DFT results

AgAl (#187) | revPBE | V/N: 17.3 Å3/atom [measured: AgAl (R-3m): volume 17.18 Å³/atom (diffraction)]
strontium dicarbide-I | r²SCAN | softest optical mode frequency at q = 0 (negative if unstable): 196.5 1/cm
K3Cu3As2 (#166), -3% (0001) biaxial strain | SevenNet-0 (machine-learned potential) | V/N: 24.4 Å3/atom
CoNi2Al3 (#123) | GGA-PBE | average DOS within approximately ±0.2 eV of the Fermi level: 0.476 states/eV per atom
WTiSTe3 (#164) | rev-vdW-DF2 | ρ_calc: 7.350 g/cm³ | ⟨dNN⟩: 2.643 angstrom | unit-cell parameter a: 3.533 angstrom | c lattice constant: 27.03 angstrom | average nearest-neighbor distance at the 6-coordinate Ti site: 2.619 angstrom
Ba6AgIn (#187), 1.5 GPa | RPBE | average DOS within approximately ±0.2 eV of the Fermi level: 1.254 states/eV per atom
Ba3B6Ge2O16 (#2), +1% (001) biaxial strain | GGA-PBEsol | strain energy: 1.067 meV per atom | ⟨σ∥⟩ (tension positive): 1.522 GPa
B4AlP4As (Imm2) | GFN1-xTB (tight binding) | softest optical mode frequency at q = 0 (negative if unstable): 36.64 1/cm
MgCdZn2Se4 (#156) | MACE-MPA-0 (machine-learned potential) | softest optical mode frequency at q = 0 (negative if unstable): 19.27 1/cm
Cu3Ni (#139), uniaxial strain ∥ [100]: +2% | r²SCAN | average band velocity magnitude at EF: 5.971 10⁵ m/s | strain energy: 1.325 meV per atom | stress along the uniaxial loading direction (positive for tension): 2.069 GPa
CaPbF4 (#129) | revPBE+D3(BJ) | calculated band gap: 4.20 eV
orthorhombic tridymite (SiO2) (C2221), -0.75% uniaxial strain along [100] | HSE06@PBE | calculated band gap: 7.35 eV [measured: unstrained SiO2 (phase not stated): band gap 8.8 eV (approximate value)]
CsW3Cl9 (#147), -0.8% (0001) biaxial strain | r²SCAN | unit-cell parameter a: 9.576 angstrom | c lattice constant: 8.636 angstrom | ρ_calc: 4.860 g/cm³ | ⟨dNN⟩: 2.508 angstrom | d_min(Cs–first shell): 3.464 angstrom | distance from cesium to the furthest atom in its first coordination sphere: 3.470 angstrom
In4Ga3As7 (#160), ordering with R3m symmetry, 29% of pairs unlike | SevenNet-l3i5 (machine-learned potential) | Hill shear modulus: 24.08 GPa | Hill-averaged Young's modulus: 62.45 GPa | stiffness matrix element C11: 85.07 GPa | stiffness matrix element C12: 34.45 GPa | stiffness matrix element C13: 32.31 GPa | stiffness matrix element C33: 92.83 GPa
Na2ClI (Amm2) | rev-vdW-DF2 | ρ_calc: 2.912 g/cm³ | ⟨dNN⟩: 2.828 angstrom | unit-cell parameter a: 4.197 angstrom | b-axis lattice constant: 4.039 angstrom | c lattice constant: 14.02 angstrom | mean first-shell distance at the Na site: 3.371 angstrom
Pb4SSeTe2 (#12) | PET-OMAD-S (machine-learned potential) (remark: without LO-TO splitting) | maximum zone-center phonon frequency (no LO-TO splitting): 162 1/cm
In3AlN4 (C2/m) | HSE06@PBE | calculated minimum direct band gap: 2.357 eV
ZrGeTe (#129), uniaxial strain ∥ [001]: -2.4% | PET-OMat-S+D3(BJ) (machine-learned potential) | V/N: 20.8 Å3/atom [measured: unstrained ZrGeTe (P4/nmm): volume 21.42 Å³/atom (diffraction)]
CePt2Si2 (#129) | GGA-PBEsol | average DOS within approximately ±0.2 eV of the Fermi level: 1.192 states/eV per atom
K2WCl6 (dipotassium hexachlorotungstate) (#225), -0.5% (001) biaxial strain | r²SCAN | V/N: 25.8 Å3/atom
Au3Ag (#59) | LAK | average DOS within approximately ±0.2 eV of the Fermi level: 0.293 states/eV per atom
NiSBr, sheet, uniaxial strain of +6% parallel to the shortest primitive vector | revPBE | average DOS within approximately ±0.2 eV of the Fermi level: 0.740 states/eV per atom | strain energy: 21.57 meV per atom | uniaxial stress (tension positive): 3.954 N/m
double perovskite Cs2AgInF6 (Fm-3m), +3% uniaxial strain along [001], other dimensions held | GGA-PBEsol | conduction-band effective mass: 0.43 m_0
Sn2GeSi (P3m1), +2% uniaxial strain along [0001] | GFN1-xTB (tight binding) | V/N: 27.8 Å3/atom